crystal  symmetry  case  functional  remark  result  experimental value
WMoTe4  P-6m2  -  optB88-vdW  -  direction-averaged hole mass mh (harmonic mean) 1.199 m₀  -
zinc-blende CSn  -  -  GW (G₀W₀@PBEsol)  -  calculated Eg 1.3 eV  -
NaBiS2  P-6m2  -  HSE  -  calculated smallest direct gap 2.505 eV  NaBiS2 (alloy, Fm-3m): band gap = 1.4 eV (nanostructure, optical absorption)
GeSi2  No. 156  -  GFN1-xTB (tight binding)  -  cell volume per atom 23 Å³/atom  -
B4C4ScSr  No. 83  -  PET-OMAD-S (machine-learned potential)  -  bulk modulus K 158 GPa  -
HfO6Pb2Ti  No. 38  -  SCAN  doubtful: it includes the strain energy of another functional's geometry  formation enthalpy -2.7 eV/atom  -
PNbS4  I-4  +2% biaxial strain in the (001) plane, other dimensions held  GGA-PBE  -  lowest q = 0 optical phonon frequency ν_opt (minus sign if imaginary) 91.12 cm^-1  -
KLaTi2O6  Amm2  -  HSEsol  -  calculated Eg 3.5 eV  -
FeLiP  No. 129  -3% axial strain in the [001] direction  r²SCAN  -  mean ε_trans 0.581 %  -
BaO6PbSn2  No. 123  -  SevenNet-0 (machine-learned potential)  -  lowest q = 0 optical phonon frequency ν_opt (minus sign if imaginary) -87.40 cm^-1  -
Cu2MgO4Si  No. 164  -  MACE-MPA-0 (machine-learned potential)  -  lowest q = 0 optical phonon frequency ν_opt (minus sign if imaginary) 77.87 cm^-1  -
Na2LiSbO4  P-6m2  +1% biaxial strain in the (0001) plane, other dimensions held  MACE-MPA-0 (machine-learned potential)  -  lowest q = 0 optical phonon frequency ν_opt (minus sign if imaginary) 95.10 cm^-1  -